First-principles data

According to SevenNet-l3i5 (machine-learned potential), Au2PbPSb in Amm2 (+4.5% biaxial strain in the (001) plane) has a mean atomic volume of 27.5 Å3/atom. At the r²SCAN level, InGaPAs in R3m, No. 160 (+2.4% biaxial strain in the (0001) plane) shows a strain energy E_s of 12.55 meV atom⁻¹ and a ⟨σ_∥⟩ (tension positive) of 3.309 GPa. According to GGA-PBE, Ta2NbMo2C5 in I4/mmm has a ΔH_f of -0.34 eV atom⁻¹. At the MACE-MPA-0 (machine-learned potential) level, LaSi6 in P4/nbm (remark: without LO-TO splitting) shows an ω_max(Γ) of 291 1/cm. According to PET-OMat-S (machine-learned potential), HfZr2Ti2N5 in Immm, No. 71 has a bulk elastic modulus of 251 GPa. According to LDA, elpasolite CLLC (remark: doubtful) has a harmonic mean of the directional hole effective masses of 1.724 m_e. At the GGA-PBE level, W6ZnSiSe6 in P-6, No. 174 shows a ΔH_f of 0.00 eV atom⁻¹. According to MACE-MPA-0 (machine-learned potential), Si3GeO8 in C2, No. 5 has a mean atomic volume of 15.7 Å3/atom. At the GGA-PBE level, Fe7Ni in P4/mmm, No. 123 (+3% shear strain between [110] and [001]) shows a density of electronic states g(E) within roughly 0.2 eV on either side of the Fermi level of 1.083 states/eV per atom, a spin polarization near E_F of -18.09 %, a largest atomic spin magnetic moment of 2.683 μB, a strain energy E_s of 2.627 meV atom⁻¹ and a shearing stress (τ) of 2.525 GPa. Experimentally, unstrained SrRuO3 (Pnma) has a volume of 12.08 Å³/atom (diffraction). According to MACE-MPA-0 (machine-learned potential), SRO in I4/mcm, No. 140 (+1% biaxial strain in the (001) plane) has a mean atomic volume of 12.7 Å3/atom. According to GGA-PBE, SnSi3O8 in P2/m has a harmonic mean of the directional hole effective masses of 1.384 m_e. According to vdW-DF-cx, NaNbSe2 in P63/mmc (remark: without LO-TO splitting) has an ω_max(Γ) of 313 1/cm.